We ran PBEsol+DMFT on La2Rh3Zn (R-3m) and found that its largest lasting moment of a d shell in the paramagnet is 0.025 μB, its largest instantaneous moment of a d shell is 1.179 μB and its mass enhancement of the quasiparticles is 1.084. When CrN (Fm-3m) is measured, the volume is 8.92 Å³/atom (diffraction). We ran DFT-LDA on hexagonal CrN (P-6m2) and found that its volume is 7.6 Å³/atom. When monoclinic CaBiBO4 (C2/m) is calculated with DFT (r2SCAN), the static dielectric constant is 20.0. We ran DFT (r2SCAN) on orthorhombic FeMn3B2 (Fmm2) and found that its lowest optical phonon at the zone centre (negative if imaginary) is 255.7 cm⁻¹. When rhombohedral CuCNTe (R3m) is calculated with EV93, the hole mass (harmonic mean over directions) is 0.373 m_e. We ran rSCAN on hexagonal CaAuAs (P63mc) and found that its formation energy is -0.97 eV/atom. We ran PET-OMat-S+D3(BJ) (machine-learned potential) on tetragonal ordered In0.2Ga0.8As (I-4m2) and found that its elastic constant C44 is 44.26 GPa, its Poisson's ratio (Hill average) is 0.277, its Vickers hardness (empirical estimate) is 5.092 GPa, its longitudinal speed of sound in a polycrystal is 4.541 km/s, its transverse speed of sound in a polycrystal is 2.520 km/s and its elastic Debye temperature is 289.6 K. We ran SCAN+rVV10 on CdSn2ZnO4 (Pm) and found that its volume is 15.1 Å³/atom. We ran BEEF-vdW on monoclinic Ba3Sr3O2S4 (Cm) and found that its formation energy is -2.35 eV/atom. We ran Stillinger-Weber (force field) on monoclinic ordered Hg0.5Cd0.5Se (Cm) (on the lattice of HgCdS2) and found that its lowest optical phonon at the zone centre (negative if imaginary) is 53.89 cm⁻¹. We ran r2SCAN+D3(BJ)-ATM on monoclinic ScSb2Se2S2Br (C2/m) (remark: doubtful: it includes the strain energy of another functional's geometry) and found that its energy of mixing from ScSb2S4Br and ScSb2Se4Br in the C2/m structure is -16.55 meV/atom. When monoclinic Y3AsSe2 (C2/m) is calculated with DFT (PBEsol), the volume is 23.3 Å³/atom. We ran DFT (r2SCAN) on tetragonal ZnSnBi2 (I-42d) (+1.5% uniaxial strain along [001]) and found that its volume is 34.9 Å³/atom. We ran hybrid DFT (HSE06) on hexagonal Mg3Ir2RhSn3 (P-62m) and found that its computed band gap is 0.00 eV. When orthorhombic CaMgRh2N2 (Fmmm) is calculated with AM05, the computed band gap is 0.00 eV. We ran SCAN+rVV10 on 1T-PdS2 (P-3m1) and found that its density of states within about 0.2 eV of the Fermi level is 0.227 states/eV per atom and its mean Fermi velocity is 3.355 10⁵ m/s. We ran DFT (r2SCAN) on rocksalt YN (+3% uniaxial strain along [001], other dimensions held) (remark: without LO-TO splitting) and found that its highest zone-center phonon frequency is 214 cm-1. We ran r2SCAN0 on tetragonal Rb2MnCl5Br (I4mm) and found that its net magnetic moment is 0.33 μB/atom. We ran DFT (r2SCAN) on orthorhombic Rb2PdS2 (Immm) (-0.5% uniaxial strain along [100]) and found that its static dielectric constant is 8.4. We ran r2SCAN-L on orthorhombic Zn2GaNO2 (Cmc21) and found that its volume is 11.9 Å³/atom. We ran HSE06+D3(BJ) on trigonal CdAl2SnO6 (P-3m1) and found that its computed smallest direct gap is 0.488 eV and its hole mass (harmonic mean over directions) is 1.498 m_e. When trigonal Ga6N5As (P31m) is calculated with GFN1-xTB (tight binding), the bulk modulus is 85 GPa. When tetragonal MoPt3 (P4/mmm) is calculated with LDA (VWN)+SOC, the density of states within about 0.2 eV of the Fermi level is 0.763 states/eV per atom and the mean Fermi velocity is 5.090 10⁵ m/s. When AuPbAs (P3m1) (on the lattice of AuSbAs) is calculated with hybrid DFT (HSE06), the lowest optical phonon at the zone centre (negative if imaginary) is 82.64 cm⁻¹.